DFT results

Calculations on SrAlHO$_{2}$ (Ima2) with r2SCANh yield a magnetic moment per atom of 0.0 μB/atom.

With HSE06, we obtain for AgMgVO4 (Pnma) a calculated band gap E$_{g}$ of 3.8 eV.

With r²SCAN, we obtain for LiLa$_{2}$O$_{2}$(PO$_{4}$) (P2/c) a formation energy from the elements of -3.2 eV atom⁻¹.

With r²SCAN, we obtain for calcite-type AlBO3 (R-3c) a formation energy from the elements of -3.0 eV atom⁻¹.

Calculations on foordite (SnNb$_{2}$O$_{6}$) with r2SCAN+rVV10 yield a formation energy from the elements of -2.6 eV atom⁻¹.

Calculations on Pd$_{2}$SBr$_{2}$ (I4$_{1}$/amd) with r2SCAN+rVV10 yield a calculated E$_{P}$ at the smallest direct gap of 0.06 eV.

With r2SCAN+rVV10, we obtain for PbPtF$_{4}$ (I4/mcm) a mean atomic volume of 16 Å^3/atom.

With HSE06, we obtain for RbSc$_{5}$Te$_{8}$ (C2/m) a calculated band gap E$_{g}$ of 1.0 eV.

Calculations on Ca2As (I4/mmm) with PBE yield a formation energy from the elements of -0.9 eV atom⁻¹.

With r2SCAN, from the optical spectrum, we obtain for LuSe$_{2}$S (Cmcm) a free-carrier plasma energy of 7.42 eV.

Calculations on BaO (P63/mmc) with r²SCAN (remark: without LO-TO splitting) yield a highest Γ-point phonon frequency of 421 1/cm. Experiment gives BaO (Fm-3m) a highest zone-centre phonon of 146 cm⁻¹ (infrared TO mode).

Calculations on NaOH (R3m) with r2SCAN, of the electrons alone, at long wavelengths yield a n of 1.480 and an optical birefringence of 0.032. In the lab, NaOH (orthorhombic, Cmcm) shows a refractive index of 1.47 (at 589 nm, middle principal value).

Calculations on NaIn2AlF6 (Fm-3m) with r2SCAN+rVV10 yield a magnetic moment per atom of 0.0 μB/atom.

Calculations on AuICl$_{2}$ (C2/m) with r2SCAN+D4 yield a magnetic moment per atom of 0.0 μB/atom.

With r2SCAN+rVV10, we obtain for PdO$_{2}$ (P-3m1) a calculated E$_{g}$ (direct) of 1.67 eV.

Calculations on LaCu$_{2}$Al$_{3}$ (P6/mmm) with PBEsol yield a mean atomic volume of 17 Å^3/atom.

Calculations on GeH (P63/mmc) with vdW-DF3-opt2 yield a magnetic moment per atom of 0.0 μB/atom.

Calculations on SrMgH4 (Cmc21) with r2SCAN, static, by perturbation theory yield a powder-averaged static SHG coefficient of 1.68 pm/V and a maximum static SHG coefficient for parallel polarizations of 3.85 pm/V.

With HSE06, we obtain for Sr2CdZnO4 (P21/m) a calculated band gap E$_{g}$ of 2.9 eV.

Calculations on IrReAs2Te2 (P-1) with r2SCAN+rVV10 yield a magnetic moment per atom of 0.0 μB/atom.

With HSE06, we obtain for Sm3CuGeS7 (P63) (remark: 4f levels left out) a calculated band gap E$_{g}$ of 2.6 eV. In the lab, it shows a band gap of 2.29 eV (hexagonal, approximate).

Calculations on LuYAg$_{2}$S$_{4}$ (Imm2) with r2SCAN+rVV10 yield a formation energy from the elements of -1.5 eV atom⁻¹.

With HSE06, we obtain for Ac2ZnO4 (I4/mmm) a magnetic moment per atom of 0.0 μB/atom.

With r²SCAN, we obtain for Ba$_{2}$ThPoO$_{6}$ (R-3) an electron effective mass for density of states calculations of 2.49 m₀, a lightest principal electron mass of 0.76 m₀, a maximum directional electron effective mass of 1.28 m₀, an energy of the next band above the CBM at the same k-point, relative to the CBM of 0.33 eV, a DOS effective mass m$_{d}$* for holes of 1.31 m₀ and a hole effective mass in the lightest direction of 0.63 m₀.

Calculations on D019 MgCd$_{3}$ with r²SCAN yield a ρ of 7.16 g cm⁻³, a decomposition energy (negative if stable) of -4 meV/atom, a cohesive energy (E$_{coh}$) of 1.29 eV atom⁻¹ and a density of states at the Fermi level of 0.28 per eV per atom.

With r2SCAN+rVV10, we obtain for Sc$_{3}$CuC (R-3c) a mean atomic volume of 17 Å^3/atom.

With r2SCAN+rVV10, we obtain for MoO$_{3}$·2H$_{2}$O (P2$_{1}$) a formation energy from the elements of -1.5 eV atom⁻¹. When H2MoO4(H2O) (P21/c) is measured, the formation enthalpy is -1360 kJ/mol (298 K, yellow form).

Calculations on Ag$_{2}$MnHfSe$_{4}$ (Pm) with r2SCAN+rVV10 yield a magnetic moment per atom of 0.0 μB/atom.

With r2SCAN+rVV10, we obtain for Ba$_{2}$HgTeO$_{6}$ (I4/m) a ρ of 7.74 g cm⁻³, a decomposition energy (negative if stable) of -18 meV/atom and a cohesive energy (E$_{coh}$) of 4.49 eV atom⁻¹.

With r2SCAN+rVV10, we obtain for Nb$_{4}$Tc$_{3}$Pd (Im-3m) a ρ of 9.99 g cm⁻³, a decomposition energy (negative if stable) of 125 meV/atom, a cohesive energy (E$_{coh}$) of 6.72 eV atom⁻¹ and a density of states at the Fermi level of 0.81 per eV per atom.

With r²SCAN, we obtain for beta-erbium dihydride (Fm3̄m) (remark: 4f levels left out) a calculated band gap E$_{g}$ of 0.0 eV.

Calculations on LaB$_{3}$O$_{6}$ (Pca2$_{1}$) with HSE06 yield a calculated E$_{g}$ (direct) of 7.36 eV and a ρ of 4.98 g cm⁻³. In experiments on LaB3O6 (C2/c), the density is 4.2 g/cm³ (single crystal, X-ray density, X-ray diffraction).